| Formula | Symmetry | Case | Method | Result | lab value |
|---|---|---|---|---|---|
| CsClF | I4/mmm | (110) surface, 12.0 Å film | HSE | theoretical lowest direct bandgap 4.930 eV | - |
| Ga2AlN3 | C2221, orthorhombic | - | mBEEF | theoretical lowest direct bandgap 2.968 eV | Ga2AlN3 (alloy, P63mc): band gap 4.09 eV (film, photoluminescence peak) |
| Sr2ZnNAs(010) slab | P21/m, monoclinic | 6.0 Å film | N12-SX | theoretical lowest direct bandgap 1.373 eV | - |
| CuPS(010) slab | Pnma, orthorhombic | 5.3 Å film | DFT-LDA | theoretical lowest direct bandgap 1.179 eV | - |
| Hf4ZrS4Se6 | Cm, monoclinic | - | HISS | theoretical lowest direct bandgap 1.740 eV; hole conductivity effective mass (directional harmonic mean) 0.307 mₑ | - |
| half-Heusler ScNiBi | F-43m | (110) surface, 4.4 Å film | HSE | theoretical lowest direct bandgap 0.795 eV | - |
| CsAuTe2Se | C2/c, monoclinic | - | HSE | theoretical lowest direct bandgap 1.431 eV | - |
| ZnTa2O6(100) slab | Imm2, orthorhombic | 5.6 Å film | HISS | theoretical lowest direct bandgap 6.160 eV | bulk ZnTa2O6 (Pbcn): band gap 4.36 eV |
| Ba2Bi2S5(110) slab | C2/m, monoclinic | 9.7 Å film | SOGGA | theoretical lowest direct bandgap 1.464 eV | - |
| K2Ni3S4 | Fddd | - | GGA-PBEsol | theoretical lowest direct bandgap 0.803 eV | - |
| CdHgTe2 | - | (001)-cut slab, about 12 Å thick (on the ordered crystal's own axes), with Se for the outermost Te | HSE | theoretical lowest direct bandgap 1.341 eV | - |
| sphalerite-type CdSe(110) slab | - | 10.8 Å film | PBE0@PBE | theoretical lowest direct bandgap 2.687 eV | bulk CdSe (zincblende, F-43m): band gap 1.7 eV (300 K) |
| MgCd3STe3(11-20) slab | R3m, rhombohedral | 8.9 Å film | r²SCAN | theoretical lowest direct bandgap 2.069 eV | - |
| SrCa2N2(11-20) slab | P-3m1, trigonal | 7.9 Å film | HSE | theoretical lowest direct bandgap 1.256 eV | - |
| KTiPSe5(110) slab | C2/m, monoclinic | 13.5 Å film | HISS | theoretical lowest direct bandgap 2.265 eV | - |
| BiAlO3(001) slab | Pcca, orthorhombic | 9.8 Å film | r²SCAN | theoretical lowest direct bandgap 2.437 eV | - |